Calculated properties

Compound	Space group	System	Functional	Remark	IP [eV]	experiment
zinc-blende SiGe	F-43m	(110) surface, 7.9 Å slab, dangling bonds saturated with H	HSE06@PBE	-	4.90	-
hexagonal ZnTiO3	-	(11-20) surface, thickness t = 5.1 Å	PBEsol	-	6.87	-
BiSb3Se3Te3	Cm	sheet, 1 layer	r2SCAN+D3(BJ)	-	5.30	-
GeSiO4	C222_1	(110) surface, thickness t = 10.2 Å	PBE	-	8.33	-
RbBiO2	C2/c	(001) surface, thickness t = 7.6 Å	r2SCAN+D3(BJ)	-	4.49	-
Zn2SeS	P3m1	(11-20) surface, thickness t = 7.8 Å	r2SCAN	-	6.25	-
CaZn2Sb2	P-3m1	(10-11) surface, thickness t = 13.8 Å	r2SCAN	-	4.14	-
GeSb2SeTe3	R3m	two-dimensional crystal, 1 monolayer	LAK	doubtful	5.03	-
α-quartz SiO2	P3_221	(0001) surface, thickness t = 7.4 Å	PBE+D3	-	8.44	SiO2 (amorphous): ionisation energy = 9.4 eV
Cd2MnS3	Imm2	(010) surface, thickness t = 18.1 Å	PBE	-	5.15	-
AlGaTe2	-	two-dimensional crystal	PBEsol	-	4.97	-
1T-HfSe2	P-3m1	two-dimensional crystal, 1 monolayer	PBE+D3(BJ)	-	5.48	-
BiSb3SeTe5	Cm	two-dimensional crystal, layer count 2	PBEsol+D3(BJ)	-	4.67	-
orthorhombic ZnGeN2	Pna2_1	(100) surface, thickness t = 8.2 Å	HSE06@PBE	-	6.46	-
In5P4As	Imm2	(100) surface, 8.5 Å film	PBE+D3(BJ)	-	5.16	-
beta-GaSe	P63/mmc	sheet, 4 layers	r2SCAN+D3(BJ)	-	5.50	GaSe (P-6m2): ionisation energy = 5.4 eV (ultraviolet photoemission in ultrahigh vacuum)